compound; symmetry; system; measured; theory; remark; result
triclinic Hf3SnO8; P-1; -; -; r2SCAN meta-GGA; -; "modulus of rigidity (G) 81 GPa; elastic modulus 215 GPa"
monoclinic Sc5O6; C2/m; -; -; r2SCAN meta-GGA; -; "modulus of rigidity (G) 106 GPa; elastic modulus 262 GPa"
ZnAl5O8; F-43m; (311) surface; -; GGA-PBEsol; perhaps lowered by a distortion; surface energy γ 0.3 J/m^2
monoclinic Nb2O2(Se2O5)(SeO3)2; Pc; -; -; r²SCAN+rVV10; -; theoretical density 4.41 g/cm3
hexagonal ScPdSn; P-62c; -; -; Meep, on r²SCAN; -; "WGP ER (λ = 365 nm) 31.7 dB; transmission of the wire grid at 365 nm 66 %"
monoclinic Ba2Hf3O8; C2/m; -; -; PBE0; -; cell volume per atom 16 Å³/atom
rhombohedral Ba3Pt7B2; R-3m; -; -; r2SCAN meta-GGA; -; calculated Eg 0.0 eV
wurtzite zinc oxide; -; -; -; r2SCAN meta-GGA; -; "LTC in the direction of easiest heat flow at 300 K from the phonon Boltzmann equation at the r2SCAN level 52.90 W/m-K; r2SCAN gain in phonon thermal conductivity at 300 K with all elements monoisotopic 10.8 %"
monoclinic MgBe2Te3; Cc; -; -; an optimally tuned hybrid (PBE-based); -; "optimally tuned short-range exact-exchange fraction 41.3 %; spread of the Wannier function used for tuning 2.82 Å²"
Ruddlesden-Popper strontium orthotitanate; I4/mmm; -; band gap = 3.46 eV (K2MgF4-type layered perovskite, powder, diffuse reflectance spectroscopy); HSE06 hybrid DFT; -; "calculated smallest direct gap 3.71 eV; calculated E_gap with SO coupling 3.52 eV"
ScNi2Si3; I4/mmm; -; -; GGA-PBEsol; -; E_f -0.7 eV atom⁻¹
(10-13) hexagonal ScCu3Al2 surface; P6_3/mmc; -; -; r2SCAN meta-GGA; -; work function 4.0 eV
cubic cobalt aluminate (CoAl2O4); Fd-3m; -; -; r²SCAN+U; -; bulk elastic modulus 211 GPa
cubic Ho4Ir7Ge6; Im-3m; -; -; r2SCAN meta-GGA; -; phonon-limited resistivity at 300 K along the most conductive direction (r2SCAN) 41.64 micro-ohm cm
Ga7Te10; R32; -; -; r2SCAN meta-GGA; -; "electron density-of-states effective mass 3.25 m₀; m*_DOS,h 6.06 m₀; smallest vertical gap to the next band up among states near the conduction band edge 0.00 eV; m*e along the lightest axis 0.93 m₀; heaviest principal electron mass 1.68 m₀; magnitude of the exchange splitting of the conduction band edge 0.00 eV"
Rb3LaF6; P21/c; -; -; r2SCAN meta-GGA; -; cell volume per atom 22 Å³/atom